Crystal	Symmetry	Method	Remark	Result	expt.
Br1 I1 In2	C2/m	DFT-r2SCAN	-	density 5.13 g/cm3; energy relative to competing phases 3 meV/atom; cohesive energy 2.50 eV per atom	-
Bi2 Li3 Y1	P-3m1	r2SCAN+rVV10	-	ΔE_f -0.81 eV per atom	-
Br3 Cl1 Li2 O4	P2	DFT-r2SCAN	-	high-frequency dielectric constant ε_∞ 2.81	-
3C-GaP	-	GW (G0W0@r2SCAN)	-	calculated bandgap energy 2.42 eV	band gap = 2.26 eV (300 K)
Br4 Nb1 S1 Tl1	C2	DFT-r2SCAN	-	magnetic moment per atom 0.00 Bohr magnetons per atom	-
Br1 Cu1 Te2	P2_1/c	HSE06+D3	-	calculated bandgap energy 1.42 eV	optical gap = 1.2 eV (single crystal, 298 K, spectral reflectance)
La1 Th2	I4/mmm	anisotropic Eliashberg theory in PBEsol	-	anisotropic Eliashberg T_c 7.4 K	-
Ge2 Y1 Zr1	Amm2	DFT-PBE	-	smallest principal plasma frequency 2.32 eV; intraband plasma frequency maximised over crystal directions 4.37 eV; rms group velocity of electrons at the Fermi energy 4.61 10⁵ m/s; ρλ product 21.6 10⁻¹⁶ Ω m²; best-axis resistivity scaling figure of merit ρ_0 × λ 12.3 10⁻¹⁶ Ω m²; resistivity × electron MFP, worst axis 41.1 10⁻¹⁶ Ω m²	-
B33 HfPt	Cmcm	DFT-r2SCAN	-	ΔE_f -1.22 eV per atom	formation enthalpy = -226 kJ/mol (experimental value quoted from Gachon et al.)
B6 Ba2 Ca1 O12	R-3	DFT-HSE06	without LO-TO splitting	top zone-centre optical mode 1554 1/cm	-
CaSn3Te4	Pm-3m	DFT-r2SCAN	-	magnetic moment per atom 0.00 Bohr magnetons per atom	-
Be2 C1 La1 Pd2	I4/mmm	DFT-r2SCAN	-	ΔE_f -0.47 eV per atom	-
Mg3WN4	Fmm2	r2SCAN+rVV10	-	magnetic moment per atom 0.00 Bohr magnetons per atom	-
Pb1 Se3 Sr2	Immm	DFT-HSE06	-	calculated lowest direct bandgap 2.61 eV; calculated band gap including spin-orbit coupling 2.10 eV	-
As6 Mg4 Rh7	Im-3m	DFT-r2SCAN	-	ΔE_f -0.70 eV per atom	-
AsTeI	P3m1	DFT-r2SCAN	-	m*_DOS,e 1.59 mₑ; smallest principal value of the conduction-band effective mass tensor 0.47 mₑ; maximum directional electron effective mass 0.72 mₑ; interband spacing to the next-higher band at the electron band edge 0.32 eV; hole density-of-states effective mass 2.76 mₑ; hole effective mass in the lightest direction 0.48 mₑ	-